First-principles data

In the lab, PbHfO3 (Pbam) shows a volume of 14.10 Å³/atom (100 K, diffraction). Calculations on cubic PbHfO₃ [Pm3̄m] with r2SCAN yield a cell volume per atom of 14.0 Å³ per atom.
With PBEsol, we obtain for Ba2ZrNbO6 [Fm-3m] a cell volume per atom of 14.3 Å³ per atom.
Calculations on Ti₃NiSi₄ [Pm] with PBEsol yield a cell volume per atom of 13.7 Å³ per atom.
In experiments on NaBr (Fm-3m), the volume is 26.64 Å³/atom (diffraction). With SevenNet-l3i5 (machine-learned potential), we obtain for rock-salt NaBr [Fm3̄m] a cell volume per atom of 27.5 Å³ per atom.
Calculations on In₄Ga₂As₃Sb₃ [Amm2] (at 4.5 GPa) with PET-MAD-S 1.6 (machine-learned potential) yield a cell volume per atom of 23.0 Å³ per atom.
Calculations on ScGa₂AlN₄ [P4̄2m] (biaxial ε_∥ = -1%, (001) plane) with PBEsol yield a cell volume per atom of 11.7 Å³ per atom.
With SevenNet-0 (machine-learned potential), we obtain for Co₃PtSiGe [Pm] a cell volume per atom of 12.4 Å³ per atom.
Experimentally, RbCl (Fm-3m) at ambient pressure has a volume of 35.63 Å³/atom (diffraction). With SCAN, we obtain for rock-salt RbCl [Fm3̄m] (at 1.5 GPa) a cell volume per atom of 33.1 Å³ per atom.